DFT-PBEsol run on BSi2As [I-42d], +1% biaxial strain in the (100) plane, other dimensions held finished: ΔE vs. the undeformed cell = 2.579 meV/atom, avg. in-plane stress (+ = tension) = 2.517 GPa
DFT-PBEsol run on GeS2 [I-42d], +2.4% uniaxial strain along [110] finished: atomic volume = 23.7 Å^3/atom; vs experimental value: unstrained GeS2 (I-42d): volume = 22.88 Å³/atom (diffraction)
DFT-r2SCAN run on WMoRu2 [I4/mmm] finished: density = 13.66 g/cm³, ⟨d_NN⟩ = 2.734 Å, cell parameter a = 3.920 Å, c-axis length = 7.625 Å, mean bond length between the Ru site and its 12 nearest neighbours = 2.747 Å
AM05 run on AuCu [C2/m] finished: electronic DOS in a window of about ±0.4 eV centered on the Fermi energy = 0.292 states/eV per atom